Simulation summary

crystal & symmetry & system & lab value & method & result \\
\hline
ordered Hf₀.₄Ti₀.₆N & I4/mmm & +1.5% uniaxial strain along [100] & - & GGA-PBEsol & c-axis lattice parameter 21.60 Å; theoretical density 9.184 g/cm³; average nearest-neighbor distance 2.099 Å; shortest Ti–X distance (X in the first shell) 2.033 Å; d_max from Ti to its first coordination shell 2.237 Å; avg. transverse strain εT -0.371 % \\
BrF₃ & Cmc2₁ & -0.5% biaxial strain in the (001) plane & BrF3 (Cmc21): a = 5.315, b = 7.305, c = 6.624 Å (diffraction, on the paper's own axes) & PBE+D3(BJ) & c-axis lattice parameter 6.051 Å; theoretical density 3.374 g/cm³; average nearest-neighbor distance 1.876 Å; shortest F–X distance (X in the first shell) 1.805 Å; d_max from F to its first coordination shell 2.148 Å \\